Crystal, Space group, Case, Method, Remark, Result, experimental value
orthorhombic GaF3, Cmcm, -, DD-r2SCANH, -, calculated maximum gap around the Fermi energy 11.95 eV; calculated energy gap between occupied and unoccupied states 11.95 eV, GaF3 (R-3c): band gap 9.8 eV
trigonal Cd8SSe7, P3m1, "neutral cadmium vacancy defect (site 6 of 8), 48-atom supercell", SOGGA11-X, "doubtful: the run may have ended in a false, metastable or unconverged electronic or spin state", calculated maximum gap around the Fermi energy 1.441 eV; calculated energy gap between occupied and unoccupied states 0.000 eV; total spin moment ms of the cell 0.500 μ_B; largest single-site spin moment (m_max) 0.132 μ_B, -
tetragonal HfMnAs2O8, I-4m2, "neutral arsenic vacancy defect (site 2 of 2), 36-atom supercell", GGA-PBEsol, not the ground state; doubtful, calculated maximum gap around the Fermi energy 0.928 eV, -
enargite-type Cu3PSe4, -, "iron incorporated on the copper sublattice (site 2 of 2), substituted fraction x = 1/12", HSE, -, calculated maximum gap around the Fermi energy 0.744 eV; calculated energy gap between occupied and unoccupied states 0.744 eV; total spin moment ms of the cell 3 μ_B; largest single-site spin moment (m_max) 2.990 μ_B, "Cu3PSe4 (Pmn21): optical gap 1.4 eV (at room temperature, by diffuse reflectance, on a powder)"
wolframite-type TaScO4, -, "lutetium incorporated on the scandium sublattice, substituted fraction x = 1/4", HSE, -, calculated maximum gap around the Fermi energy 5.856 eV; calculated energy gap between occupied and unoccupied states 5.856 eV, -
rhombohedral Zn2CdBeS4, R3m, -, GGA-PBEsol, -, calculated maximum gap around the Fermi energy 1.708 eV; calculated energy gap between occupied and unoccupied states 1.708 eV, -
triclinic Hg2AgI5, P1, "neutral silver vacancy defect, 32-atom supercell", HSE, -, calculated maximum gap around the Fermi energy 2.231 eV; calculated energy gap between occupied and unoccupied states 0.000 eV, -
trigonal Zn3Cd5S7Se, P3m1, "chlorine incorporated on the sulfur sublattice (site 5 of 7), substituted fraction x = 1/21", r2SCAN+rVV10, doubtful, calculated maximum gap around the Fermi energy 1.127 eV, -
orthorhombic HgMgSe2, Pna21, "gold incorporated on the magnesium sublattice, substituted fraction x = 1/8", HSE, -, calculated maximum gap around the Fermi energy 1.058 eV; calculated energy gap between occupied and unoccupied states 0.000 eV, -
Sc3InS6, R3, "As substituting for S (site 2 of 2), 4.17% As", HSE, -, calculated maximum gap around the Fermi energy 1.321 eV; calculated energy gap between occupied and unoccupied states 1.321 eV; total spin moment ms of the cell 1 μ_B; largest single-site spin moment (m_max) 0.455 μ_B, -
trigonal Cd2SeTe, P3m1, "sulfur incorporated on the tellurium sublattice, substituted fraction x = 1/9", LMBJ, -, calculated maximum gap around the Fermi energy 1.506 eV; calculated energy gap between occupied and unoccupied states 1.506 eV, -
pyrite-type MgO2, -, "tantalum incorporated on the magnesium sublattice, substituted fraction x = 1/8", DD-RSH-CAM, -, calculated maximum gap around the Fermi energy 6.712 eV; calculated energy gap between occupied and unoccupied states 6.712 eV; total spin moment ms of the cell 3 μ_B; largest single-site spin moment (m_max) 0.759 μ_B, "MgO2 (Pa-3): optical gap 4.41 eV (nanostructure, UV-Vis absorption)"
monoclinic CsC2O2, C2/m, "boron incorporated on the carbon sublattice, substituted fraction x = 1/16", GGA-PBEsol, -, calculated maximum gap around the Fermi energy 2.210 eV; calculated energy gap between occupied and unoccupied states 0.377 eV, -
monoclinic Zn3CdMg2S6, Cm, -, HSE, -, calculated maximum gap around the Fermi energy 3.262 eV; calculated energy gap between occupied and unoccupied states 3.262 eV, -
cubic BaF2, Fm-3m, "lutetium incorporated on the barium sublattice, substituted fraction x = 1/8", HISS, -, calculated maximum gap around the Fermi energy 7.932 eV; calculated energy gap between occupied and unoccupied states 1.083 eV; total spin moment ms of the cell 1 μ_B; largest single-site spin moment (m_max) 0.021 μ_B, "undoped BaF2 (cubic fluorite, Fm-3m): band gap 11.0 eV"
hexagonal ZnTe, P6422, "tin incorporated on the zinc sublattice, substituted fraction x = 1/12", B1WC, -, calculated maximum gap around the Fermi energy 0.808 eV; calculated energy gap between occupied and unoccupied states 0.808 eV, undoped ZnTe (F-43m): band gap 2.28 eV (298 K)
GaN, -, "rhenium incorporated on the gallium sublattice, doped with 6.25% rhenium", GGA-PBEsol, -, calculated maximum gap around the Fermi energy 2.044 eV; calculated energy gap between occupied and unoccupied states 0.000 eV, "undoped GaN (2H, P63mc): band gap 3.4 eV"
Ga6As5Sb, Pm, "In substituting for Ga (site 2 of 6), 1 in 24", HSE, -, calculated maximum gap around the Fermi energy 0.704 eV; calculated energy gap between occupied and unoccupied states 0.704 eV, -
orthorhombic AlSc5N6, Pmmm, "neutral aluminum vacancy defect, 48-atom supercell", HSE12s, "doubtful: the moment doesn't fit the electron count, so bands are partly filled on this k-mesh", calculated maximum gap around the Fermi energy 0.957 eV; calculated energy gap between occupied and unoccupied states 0.000 eV; total spin moment ms of the cell 2.25 μ_B; largest single-site spin moment (m_max) 0.360 μ_B, -
inverse spinel TiMg2O4, Imma, "neutral magnesium vacancy defect (4-fold site), 28-atom supercell", r²SCAN, -, calculated maximum gap around the Fermi energy 1.912 eV; calculated energy gap between occupied and unoccupied states 0.000 eV, -
15R-SiC, -, "molybdenum incorporated on the silicon sublattice (site 5 of 5), doped with 5% molybdenum", HSE, doubtful, calculated maximum gap around the Fermi energy 0.965 eV, "undoped SiC (15R, R3m): band gap 3.0 eV (indirect)"
trigonal Al3GaPAs3, P3m1, "neutral arsenic vacancy defect (next to 3 Al and 1 Ga), 32-atom supercell", HSE, doubtful, calculated maximum gap around the Fermi energy 0.708 eV; total spin moment ms of the cell 0.500 μ_B; largest single-site spin moment (m_max) 0.042 μ_B, -
monoclinic SnCoAc2O6, C2/m, -, HSE, not the ground state, calculated maximum gap around the Fermi energy 3.902 eV; calculated energy gap between occupied and unoccupied states 3.902 eV; largest single-site spin moment (m_max) 2.695 μ_B, -
orthorhombic VYO3, Pnma, -, r²SCAN, -, calculated maximum gap around the Fermi energy 0.257 eV; calculated energy gap between occupied and unoccupied states 0.257 eV, "band gap 1.7 eV (perovskite, single crystal, RIXS at O K edge)"
monoclinic HgCu2SiS2Te2, C2, "lead incorporated on the copper sublattice, substituted fraction x = 1/8", HSE, -, calculated maximum gap around the Fermi energy 0.890 eV; calculated energy gap between occupied and unoccupied states 0.000 eV, -
tetragonal Ga4N3P, I-42m, -, HSE, -, calculated maximum gap around the Fermi energy 1.759 eV; calculated energy gap between occupied and unoccupied states 1.759 eV, -
Cu2ZnSnS4, I-4, "Au substituting for Cu (site 2 of 2), 1 in 8", GGA-PBEsol, -, calculated maximum gap around the Fermi energy 0.325 eV; calculated energy gap between occupied and unoccupied states 0.052 eV, -
RaB2SnO6, R-3, -, rMS-RPBEl, -, calculated maximum gap around the Fermi energy 4.163 eV; calculated energy gap between occupied and unoccupied states 4.163 eV, -
tetragonal LiNaPo, P4/nmm, "neutral antisite sodium on the lithium sublattice, 24-atom supercell", HSE, -, calculated maximum gap around the Fermi energy 1.820 eV; calculated energy gap between occupied and unoccupied states 1.820 eV, -
cubic Bi4Si3O12, I-43d, "antimony incorporated on the bismuth sublattice, substituted fraction x = 1/8", AM05, -, calculated maximum gap around the Fermi energy 3.951 eV; calculated energy gap between occupied and unoccupied states 3.951 eV, "undoped Bi4Si3O12 (I-43d): optical gap 4.35 eV (single crystal, transmission cut-off wavelength)"
monoclinic TiZrGe2O8, P2, "neutral oxygen vacancy defect (next to 2 Ge and 1 Zr), 24-atom supercell", HSE, -, calculated maximum gap around the Fermi energy 3.148 eV; calculated energy gap between occupied and unoccupied states 3.148 eV, -
RbMgCl3, Pm-3m, "Cu substituting for Mg, 1 in 7", HSE, -, calculated maximum gap around the Fermi energy 3.137 eV; calculated energy gap between occupied and unoccupied states 2.237 eV; total spin moment ms of the cell 1 μ_B; largest single-site spin moment (m_max) 0.732 μ_B, -